First-principles data

chromium bromide CrBr3, 2D sheet | WC | EA 4.81 eV
sillimanite (Al2SiO5) | r2SCAN | unit-cell edge length a 7.670 angstrom | b lattice parameter 5.768 angstrom | c-axis lattice parameter 7.497 angstrom | ρ 3.245 g/cm³ | average nearest-neighbor distance ⟨dNN⟩ 1.677 angstrom | shortest interatomic distance involving Al 1.710 angstrom [expt.: a = 7.488, b = 7.681 Å (sillimanite, single crystal, 298 K, Pbnm setting, single-crystal X-ray diffraction, on the paper's own axes), density = 3.247 g/cm³ (sillimanite)]
chromium nickel chloride CrNiCl6 (space group #146) | rev-vdW-DF2 (remark: not the ground state) | net magnetic moment μ 0.24 Bohr magnetons per atom
hafnium tungsten molybdenum nitride HfW2Mo3N6 (space group #164), +2.25% biaxial strain in the (11-20) plane, other dimensions held | PBEsol | density of states N(E) averaged over approximately EF ± 0.4 eV 0.426 states/eV per atom | ΔE vs. the undeformed cell 27.36 meV/atom | mean in-plane stress σ∥ (positive = tensile) 18.52 GPa
Pb3MgSnS5 (space group I4mm), +2% biaxial strain in the (100) plane | SevenNet-l3i5 (machine-learned potential) | ΔE vs. the undeformed cell 4.197 meV/atom | mean in-plane stress σ∥ (positive = tensile) 1.240 GPa
ZrNbN2 (space group Fd-3m) | r2SCAN | ρ 7.751 g/cm³ | average nearest-neighbor distance ⟨dNN⟩ 2.244 angstrom | unit-cell edge length a 8.992 angstrom
lithium arsenide Li3As (space group #191) | LDA | volume 20.8 Å³/atom [expt.: Li3As (P63/mmc): volume = 16.27 Å³/atom (diffraction)]
magnesium zinc hafnium oxide MgZnHf2O6 (space group #146) | LDA | bulk elastic modulus 179 GPa
La2RuAlO6 (space group Fm-3m) | LDA | density of states N(E) averaged over approximately EF ± 0.2 eV 0.424 states/eV per atom | spin polarisation in the vicinity of the Fermi level -11.77 % | maximum local spin moment 0.200 Bohr magnetons
tungsten nitride WN (space group #194), -3% biaxial strain in the (0001) plane | PBEsol | density of states N(E) averaged over approximately EF ± 0.2 eV 0.326 states/eV per atom | ΔE vs. the undeformed cell 50.20 meV/atom | mean in-plane stress σ∥ (positive = tensile) -28.37 GPa
indium aluminum arsenide In2AlAs3 (space group #119), -1% uniaxial strain along [110] | PBEsol | volume 26.2 Å³/atom
barium lead zirconium oxide BaPbZr2O6 (space group #38) | PBEsol (remark: without LO-TO splitting) | highest phonon wavenumber at q = 0 (without LO–TO splitting) 718 1/cm
δ3-MoN, -0.8% biaxial strain in the (0001) plane | PBEsol | density of states N(E) averaged over approximately EF ± 0.4 eV 0.409 states/eV per atom | ΔE vs. the undeformed cell 2.857 meV/atom | mean in-plane stress σ∥ (positive = tensile) -5.344 GPa
manganese cadmium telluride MnCdTe2 (space group #160), at 0.5 GPa | PBEsol (remark: not the ground state) | volume 31.9 Å³/atom
Hf2NCl (space group P-6m2) | r2SCAN (remark: doubtful: it includes the strain energy of another functional's geometry) | E_form -1.09 eV/atom
nitratine (NaNO3) (space group #167) | PET-OMAD-S (machine-learned potential) | volume 12.5 Å³/atom [expt.: volume = 12.48 Å³/atom (293 K, diffraction)]